Computed values

Compound	Space group	Case	Theory	Remark	Atomic volume [Å³ per atom]	measured
Cu5Ge	R32	+0.75% uniaxial strain along [11-20]	HSE06	-	12	-
V<sub>2</sub>Hf<sub>3</sub>C<sub>3</sub>N<sub>2</sub>	I4/mmm	-	PBEsol	-	11	-
AlCd<sub>2</sub>AgSe<sub>4</sub>	P1	-	r2SCAN	-	27	-
Ni<sub>3</sub>PtBa<sub>2</sub>	R-3m	-	WC	-	18	-
GaIn5As3Sb3	Pmm2	+2.4% uniaxial strain along [100]	PBEsol	-	31	-
Al<sub>4</sub>Hf<sub>2</sub>Y	I4/mmm	-	MACE-MPA-0 (machine-learned potential)	-	20	-
niobium trisulfide-I	-	-	HSE06+D3	-	19	-
Cu<sub>2</sub>Cr<sub>4</sub>CN	Pmm2	uniaxially strained by -1.5% along [001]	PBEsol	-	10	-
BeO	P42/mnm	-	r2SCAN	-	7	volume 6.97 Å³/atom (diffraction)
Al<sub>2</sub>PtNi	P4/mmm	-	LDA	-	13	-
InCu<sub>3</sub>	Pmmn	-	r2SCAN	-	14	-
Ga<sub>2</sub>AgCuSe<sub>4</sub>	Aem2	-	PET-OMAD-S (machine-learned potential)	-	23	-
rutile tin dioxide	-	uniaxially strained by +1.6% along [110]	HSE06	-	12	unstrained SnO2 (P42/mnm): volume 11.91 Å³/atom (diffraction)
Al<sub>2</sub>CuCo	P4/mmm	-	PBEsol	-	12	-
Na<sub>2</sub>SiSe<sub>3</sub>	Cmc2<sub>1</sub>	-0.5% isotropic strain within the (001) plane	PBEsol	-	27	-
VInBaF<sub>6</sub>	P3m1	parallel spins	LDA	-	14	-
Pb2ZrSnO6	Pmm2	+2% biaxial strain in the (001) plane	HSE06	-	14	-
Ge<sub>2</sub>Si	I4/mmm	-	r2SCAN	-	19	-
Co<sub>7</sub>CdO<sub>8</sub>	P3m1	-	r2SCAN	not the ground state	12	-
CoFe<sub>6</sub>Mn	P4/mmm	-	SevenNet-l3i5 (machine-learned potential)	-	11	-
Al<sub>4</sub>PbBaS<sub>8</sub>	P422	+1.5% isotropic strain within the (100) plane	HSE06	-	25	-
NiLa	Cmcm	+1% isotropic strain within the (001) plane	CHGNet 0.3.0 (machine-learned potential)	-	23	-
TaLa<sub>2</sub>MgO<sub>6</sub>	R-3	-3% isotropic strain within the (11-20) plane	r2SCAN	-	12	-
Al<sub>5</sub>BNP<sub>3</sub>As<sub>2</sub>	Pm	+2% isotropic strain within the (100) plane	HSE06	-	18	-